Simulation summary

| Compound | Space group | System | Theory | Remark | Result | observed |
|---|---|---|---|---|---|---|
| Sb3GaSe4Te2 | - | sheet | HSEsol | doubtful | electron affinity 4.7 eV | - |
| LaMn2Si2 (101) surface | I4/mmm | thickness t = 7.5 Å | DFT-PBE | - | magnetic moment 0.9 μB per atom | - |
| potassium tetrafluoronickelate(II) | Fmmm | - | DFT (LDA) | - | computed widest gap near the Fermi level 1.724 eV; computed gap between filled and empty levels 1.265 eV | - |
| sodium bismuth sulfide (11-20) surface | R-3m | thickness t = 4.0 Å | PBE+D3(BJ) | - | ionization energy 4.9 eV | - |
| Pb2STe | Pmm2 | - | DFT-r2SCAN | - | lattice constant a 4.422 Å; lattice constant b 6.268 Å; lattice constant c 4.607 Å; density 7.465 g/cm³; mean distance to the nearest neighbour 2.987 Å; mean distance from Te to its 6 nearest neighbours 3.186 Å | - |
| MgCd5Te5Se | Cm | - | PET-OMat-S (machine-learned potential) | - | shear modulus (Hill average) 13.24 GPa; Young's modulus (Hill average) 35.41 GPa; highest zone-centre vibration of the computed cell 250.5 cm⁻¹; energy of mixing from Cd6Te5Se and Mg6Te5Se in the P31m structure -1.330 meV/atom; Poisson's ratio (Hill average) 0.337; longitudinal speed of sound in a polycrystal 3.225 km/s | - |
| Cs2PtH6 | Fm-3m | - | DFT-r2SCAN | - | computed widest gap near the Fermi level 4.178 eV; computed gap between filled and empty levels 4.178 eV | - |
| α-PbO2-type tin dioxide | - | - | DFT-PBEsol | - | volume 12 Å³ per atom | SnO2 (P42/mnm): volume 11.97 Å³/atom (diffraction) |
| IrNiGaBi | Pmn21 | - | PET-OMat-S (machine-learned potential) | - | volume 18 Å³ per atom | - |
| Lu4Pt2CoNiSb4 | R3m | - | PW91 | doubtful: it includes the strain energy of another functional's geometry | formation energy -0.9 eV per atom | - |
| SnSiO4 | I41/amd | neutral Si-on-Sn antisite, 36-atom cell | DFT-PBE | - | computed widest gap near the Fermi level 1.505 eV; computed gap between filled and empty levels 1.505 eV | - |
| palladium diselenide | Pa-3 | neutral palladium vacancy, supercell of 24 atoms | vdW-DF-C09 | - | density of states within about 0.4 eV of the Fermi level 0.552 states/eV per atom | - |
| molybdenum disulfide | - | substitutional antimony on the sulfur site in a sheet, 4.17% Sb-doped | HSE03 | doubtful: the k-mesh, or the interpolation on it, may be too coarse | electron affinity 5.5 eV | - |
| Nb3Mo4 (001) surface | C2/m | thickness t = 7.1 Å | DFT-PBE | - | density of states within about 0.2 eV of the Fermi level 1.052 states/eV per atom | - |
| CoNi2Si6 | Immm | - | MACE-MPA-0 (machine-learned potential) | - | formation energy -0.4 eV per atom | - |
| Si2CGe (100) surface | Pmn21 | thickness t = 8.6 Å | PET-OMAD-S (machine-learned potential) | - | surface energy 1.2 J/m² | - |
| MnCoP | Pnma | - | DFT-PBEsol | - | volume 11 Å³ per atom | volume 11.68 Å³/atom (diffraction) |
| Al5InN6 | C2/m | - | PET-MAD-S 1.6 (machine-learned potential) | - | formation energy -1.1 eV per atom | - |
| TaWS3Se | P3m1 | substitutional arsenic on the selenium site, 1 out of 4 | PET-OMAD-S (machine-learned potential) | doubtful: it includes the strain energy of another functional's geometry | substitution energy 1.1 eV | - |
| TaNbC2 | C2 | - | PET-OMat-S (machine-learned potential) | - | bulk modulus 253 GPa | - |
| InGaAl2N4 | Cm | substitutional germanium on the aluminum site (site 2 of 4), 1 out of 8 | DFT-PBEsol | - | computed widest gap near the Fermi level 1.293 eV; computed gap between filled and empty levels 0.000 eV | - |
| Si2GeSn | P3m1 | - | DFT-PBEsol | - | lattice constant a 4.045 Å; lattice constant c 6.744 Å | - |
| Pt3PdGe2Si2 | Pm | As substituting for Si (next to 1 Pd and 5 Pt), 25% As | rev-vdW-DF2 | - | density of states within about 0.4 eV of the Fermi level 0.299 states/eV per atom | - |
| stishovite (silica) | P42/mnm | substitutional nitrogen on the oxygen site, 1 out of 16 | PBE+D3 | - | net spin moment of the cell 1 μB; largest spin moment on one atom 0.683 μB | - |
| alpha-quartz-type beryllium fluoride (0001) surface | - | thickness t = 7.0 Å | DFT-PBEsol | - | ionization energy 9.7 eV | - |
| zirconium dodecaboride (001) surface | Fm-3m | thickness t = 3.7 Å | DFT-PBEsol | - | work function 6.0 eV | - |
| Sn2GeS2Se4 | Cm | - | PBE+D3(BJ) | doubtful: the gap is so narrow that the bands may be inverted | hole mass (harmonic mean over directions) 1.119 m_e | - |
| TiAgAl2 | P4/mmm | - | PET-OMAD-S (machine-learned potential) | - | lowest optical phonon at the zone centre (negative if imaginary) 93.09 cm⁻¹ | - |
| Sc2GaN3 (100) surface | Cmc21 | thickness t = 5.4 Å | DFT-HSE06 | - | computed smallest direct gap 1.885 eV | - |
| Ca3BN3 | P4/mmm | (110) surface, 10.1 Å film | optB88-vdW | - | ionization energy 2.7 eV | - |
| Sn2SSe3 | P21/m | 2D slab, 2-layer slab | r2SCAN+D3(BJ) | - | electron affinity 5.2 eV | - |
| WMoS4 | Cm | 2D slab, 1 ML | WC | - | computed band gap 1.8 eV | WMoS4 (alloy, P63/mmc): optical gap 1.87 eV (1 layer, reflectance contrast at room temperature) |